Calculated properties

We ran DFT (PBEsol) on Sr2Au4AgSn3 [P-4m2] (+2% biaxial strain in the (001) plane) and found that its electronic density of states near the Fermi level (within about 0.2 eV) is 0.352 states/eV per atom, its strain energy per atom is 3.631 meV atom⁻¹ and its mean in-plane stress σ∥ (positive = tensile) is 1.206 GPa.
We ran r²SCAN+rVV10 on orthorhombic tin monocarbide [Imm2] (remark: doubtful: it relaxed to a cell whose proportions differ from the given one's by over 8%) and found that its electronic density of states near the Fermi level (within about 0.2 eV) is 0.286 states/eV per atom.
We ran r²SCAN+rVV10+SOC on cubic Ta-Ni compound Ta7Ni [Im-3m] ((110) biaxial strain, ε = +1.5%) and found that its electronic density of states near the Fermi level (within about 0.2 eV) is 1.022 states/eV per atom.
We ran rVV10 on rhombohedral Zr-Ta-Cr compound Zr2Ta3Cr [R-3m] (-1.2% strain applied along the [1-100] axis) and found that its electronic density of states near the Fermi level (within about 0.2 eV) is 1.534 states/eV per atom.
When Y4CdAuZn2 [Pmm2] (+2.25% biaxial strain in the (100) plane) is calculated with vdW-DF3-opt1, the electronic density of states near the Fermi level (within about 0.2 eV) is 0.923 states/eV per atom.
When ScTiMn4 [P4/mmm] is calculated with SOGGA, the electronic density of states near the Fermi level (within about 0.2 eV) is 1.014 states/eV per atom, the electron spin polarization in an energy window around EF is 15.93 % and the largest local spin magnetic moment μ_spin is 0.988 Bohr magnetons.
When tetragonal cobaltous sulfide [P4_2/mmc] is calculated with MS0, the electronic density of states near the Fermi level (within about 0.2 eV) is 0.803 states/eV per atom and the average Fermi velocity is 2.930 10⁵ m/s.
We ran SCAN on cubic Co-V compound CoV [Pm-3m] (remark: doubtful: the average over energy may be far from the value at the Fermi level itself, and can even change the other way) and found that its electronic density of states near the Fermi level (within about 0.2 eV) is 0.467 states/eV per atom.
When β-manganese(IV) oxide ((001) biaxial strain, ε = -0.75%) is calculated with DFT-LDA, the electronic density of states near the Fermi level (within about 0.2 eV) is 0.244 states/eV per atom and the largest local spin magnetic moment μ_spin is 2.594 Bohr magnetons. In the lab, unstrained MnO2 (rutile, P42/mnm) shows an ordered moment of 2.34 μB (for Mn, neutron scattering).
When Ti2CoN2 [I4/mmm] is calculated with DFT (PBEsol), the electronic density of states near the Fermi level (within about 0.2 eV) is 0.354 states/eV per atom and the electron spin polarization in an energy window around EF is 40.38 %.
When tetragonal Mn-Ni compound Mn7Ni [I4/mmm] is calculated with r2SCAN meta-GGA (remark: not the ground state; doubtful), the electronic density of states near the Fermi level (within about 0.2 eV) is 1.248 states/eV per atom.
When tetragonal chromium iridium arsenide (CrIr5As) [P4/mmm] (fixed CrPt5As cell) is calculated with DFT (PBEsol), the electronic density of states near the Fermi level (within about 0.2 eV) is 0.683 states/eV per atom, the electron spin polarization in an energy window around EF is 25.47 %, the largest local spin magnetic moment μ_spin is 0.992 Bohr magnetons, the Ku is -4.410 MJ/m³ and the orbital contribution to the magnetic moment of the most magnetic element is 0.073 Bohr magnetons.
We ran SCAN on SbSO [I4/mmm] and found that its electronic density of states near the Fermi level (within about 0.2 eV) is 0.063 states/eV per atom.
We ran r²SCAN+D3(BJ) on monoclinic Ti-Rh-Al compound TiRh2Al5 [Cm] and found that its electronic density of states near the Fermi level (within about 0.2 eV) is 0.472 states/eV per atom.
When ScHfZr2N4 [P2/m] is calculated with vdW-DF3-opt1, the electronic density of states near the Fermi level (within about 0.2 eV) is 0.276 states/eV per atom.
We ran DFT-LDA on tetragonal Ba-Cu-Ga compound BaCu2Ga2 [P4/nmm] and found that its electronic density of states near the Fermi level (within about 0.2 eV) is 0.634 states/eV per atom.